Calculated properties

- hexagonal LiEuSb [P-6m2]: r²SCAN+rVV10 shear modulus 28.4 GPa, Young's modulus 68 GPa
- tetragonal calcium carbodiimide (CaCN₂) [I4/mcm]: r2SCAN calculated band gap 3.22 eV
- rhombohedral Cs₃CuS₂ [R-3c]: r²SCAN+rVV10 magnetic moment 0.00 μB/atom
- CsVMo2O8 [P-3m1]: PBE largest atomic moment 1.30 μB, magnetisation 0.10 T, size of the spin polarisation at Fermi level 100 %, lead of parallel spins over the best other order 0.0 meV per magnetic atom
- tetragonal Rb₃Mn₂P₂F [I4/mmm]: r2SCAN density 3.69 g/cm³, energy above competing phases 16 meV/atom, cohesive energy 3.23 eV/atom
- triclinic KWSbO₆ [P1]: r2SCAN density 5.95 g/cm³, cohesive energy 5.15 eV/atom [measured: KWSbO6 (pyrochlore-related, Fd-3m): density = 5.4886 g/cm³ (powder, calculated from X-ray cell)]
- tetragonal lutetium oxide bromide (LuOBr) [P4/nmm]: optB86b-vdW volume 19.6 Å³/atom [measured: volume = 19.73 Å³/atom (293 K, diffraction)]
- hexagonal Ba₃Fe₂ReO₉ [P6₃/mmc]: r2SCAN volume 13.4 Å³/atom
- orthorhombic NbIrAl [Cmcm]: r2SCAN magnetic moment 0.00 μB/atom
- Mn3NiZnGa [P3m1]: PBE formation energy 0.01 eV/atom
- tetragonal Sr₂Pb₂GdCu₃O₈ [P4/mmm]: r2SCAN volume 14.4 Å³/atom
- orthorhombic lithium superoxide: r2SCAN calculated band gap 0.47 eV
- monoclinic copper diphosphide (CuP₂) [P2₁/c]: PBE magnetic moment 0.00 μB/atom
- rhombohedral LiCrVF₆ [R3]: r2SCAN formation energy -3.10 eV/atom
- orthorhombic GdPd₂Al [Pnma]: r2SCAN (remark: the magnetic order is undecided) magnetic moment 1.84 μB/atom
- monoclinic Na₂C₃O₇ [C2]: HSE06 magnetic moment 0.00 μB/atom
- hexagonal YRu₃B₂ [P6/mmm]: r2SCAN shear modulus 112 GPa, Young's modulus 289 GPa
- AgTcCl6 [C2]: HSE06+D3 magnetic moment 0.25 μB/atom
- Pb2CuF6 [P21/c]: r²SCAN+rVV10 density 8.02 g/cm³, energy above competing phases -23 meV/atom, cohesive energy 4.11 eV/atom
- La3B2N4 [Immm]: PBE volume 14.3 Å³/atom
- monoclinic BeCrBO₄ [C2/m]: PBE volume 8.0 Å³/atom
- triclinic RbMn(OH)₄ [P-1]: r²SCAN+U+rVV10 density 3.09 g/cm³
- MnScSb2O6 [P1]: r²SCAN+rVV10 volume 15.4 Å³/atom
- orthorhombic lithium metaantimonate (LiSbO₃) [Pnna]: r2SCAN density 5.42 g/cm³, energy above competing phases -51 meV/atom, cohesive energy 4.38 eV/atom